DFT results

compound; symmetry; case; theory; remark; result; observed
TiSi3NbC5; P3m1; -; CHGNet 0.3.0 (machine-learned potential); -; volume 11.7 Å³ per atom; -
Li2MgSiS2Te2; C2; -; SG4; -; lowest optical phonon at the zone centre (negative if imaginary) 57.52 cm⁻¹; -
intermetallic Co5Fe2; C2/m, monoclinic; -; SevenNet-0 (machine-learned potential); -; bulk modulus 169 GPa; -
C2H6N10S2; P-1, triclinic; -; rVV10; doubtful: two programs disagree under rVV10; electron effective mass 2.92 electron masses; -
scandium nickel telluride (Sc7Ni2Te2); Imm2, orthorhombic; -1.5% uniaxial strain parallel to [100]; HSE; -; calculated band gap 0.00 eV; -
intermetallic Cu3Mg; Pm-3m, cubic; -; HSE; -; volume 13.5 Å³ per atom; -
high-pressure clinoenstatite (MgO3Si); C2/c, monoclinic; -; GGA-PBEsol; -; volume 10.1 Å³ per atom; MgO3Si (Pbca): volume 10.39 Å³/atom (diffraction)
zirconium manganese germanide (ZrMnGe); I4/mmm, tetragonal; -; PBEsol+SOC; -; "density of states within about 0.2 eV of the Fermi level 0.723 states/eV per atom; largest spin moment on one atom 1.899 μB; largest orbital moment on one atom, in size 0.015 μB"; -